r2SCAN+rVV10 run on tetragonal FeIBrF in No. 115 finished: enthalpy of formation = -1.17 eV atom⁻¹
r2SCAN run on triclinic Hf2NiIrH2 in No. 2 finished: enthalpy of formation = -0.61 eV atom⁻¹
r2SCAN run on rhombohedral LiMnCrF6 in No. 146 finished: enthalpy of formation = -3.01 eV atom⁻¹
r2SCAN run on monoclinic NaPbP2Se6 in No. 7 finished: enthalpy of formation = -0.42 eV atom⁻¹
r2SCAN+U run on tetragonal MoO3 (molybdenum trioxide) in No. 129 finished: enthalpy of formation = -1.87 eV atom⁻¹ [observed: MoO3 (Pnma): formation enthalpy -1.931 eV/atom (298 K, Kubaschewski thermochemical tables)]
r2SCANh run on trigonal yttrium oxyfluoride finished: enthalpy of formation = -4.25 eV atom⁻¹ [observed: formation enthalpy -1235 kJ/mol (powder, 298 K, oxide melt drop solution calorimetry)]
r2SCAN run on orthorhombic NaCo3S5 in No. 63 finished: enthalpy of formation = -0.48 eV atom⁻¹
r2SCAN run on hexagonal Li2SrIr3 in No. 191 finished: enthalpy of formation = -0.23 eV atom⁻¹
PBE run on tetragonal Mn2PdPt2 in No. 107 finished: enthalpy of formation = -0.37 eV atom⁻¹
r2SCAN run on hexagonal Co7Ni in No. 187 finished: enthalpy of formation = 0.01 eV atom⁻¹
HSE06 run on triclinic Li7Fe6O13 in No. 1 finished: enthalpy of formation = -1.82 eV atom⁻¹
r2SCAN+U run on V2OBr2 in I4/mmm finished: enthalpy of formation = -1.39 eV atom⁻¹
r2SCAN run on KTh2AsSe3 in Cc finished: enthalpy of formation = -1.74 eV atom⁻¹
r2SCAN+U run on SrLaFe2O6 in Cm finished: enthalpy of formation = -2.53 eV atom⁻¹
r2SCAN+rVV10 run on monoclinic Rb2LiVBr6 in No. 12 finished: enthalpy of formation = -1.65 eV atom⁻¹
r2SCAN+rVV10 run on tetragonal RbZn4SiSb2 in No. 123 finished: enthalpy of formation = -0.16 eV atom⁻¹
r2SCAN run on tetragonal ScMg5Au4 in No. 83 finished: enthalpy of formation = -0.57 eV atom⁻¹
r2SCAN run on monoclinic NaMn2N3 in No. 5 finished: enthalpy of formation = -0.31 eV atom⁻¹
PBE run on rhombohedral NaHI2 in No. 166 finished: enthalpy of formation = -0.61 eV atom⁻¹
HSE06 run on orthorhombic KSrTaO4 in No. 63 finished: enthalpy of formation = -2.80 eV atom⁻¹
r2SCAN+rVV10 run on tetragonal MnAsO4 (manganese(III) arsenate) in No. 109 finished: enthalpy of formation = -1.65 eV atom⁻¹
r2SCAN run on cubic Au4In3Sn5 in No. 215 finished: enthalpy of formation = -0.15 eV atom⁻¹
r2SCAN+rVV10 run on MnBi in P4/nmm finished: enthalpy of formation = 0.23 eV atom⁻¹ [observed: MnBi (P63/mmc): formation enthalpy -19.7 kJ/mol]
r2SCAN run on hexagonal LaNiP in No. 194 finished: enthalpy of formation = -1.28 eV atom⁻¹
rev-vdW-DF2 run on rhombohedral Lu4CO2Se2 in No. 166 finished: enthalpy of formation = -2.31 eV atom⁻¹
r2SCAN+U run on rhombohedral MnReCl6 in No. 148 finished: enthalpy of formation = -1.11 eV atom⁻¹
r2SCAN+rVV10 run on orthorhombic Sr(OH)2·H2O in No. 44 finished: enthalpy of formation = -1.63 eV atom⁻¹ [observed: Sr(OH)2(H2O) (Pmc21): formation enthalpy -302.3 kcal/mol (298 K)]
r2SCAN+rVV10 run on antifluorite potassium selenide in No. 225 finished: enthalpy of formation = -1.29 eV atom⁻¹ [observed: formation enthalpy -373 kJ/mol, or -1.29 eV/atom (CaF2 structure (C1), 298 K)]
r2SCAN run on tetragonal MgRuIrSb in No. 129 finished: enthalpy of formation = -0.25 eV atom⁻¹
r2SCAN+U run on Mn3O8 in R-3m finished: enthalpy of formation = -1.08 eV atom⁻¹
PBE run on NaLiCr2S4 in Imma finished: enthalpy of formation = -0.95 eV atom⁻¹
r2SCAN run on rhombohedral KHoO2 in No. 166 finished: enthalpy of formation = -3.05 eV atom⁻¹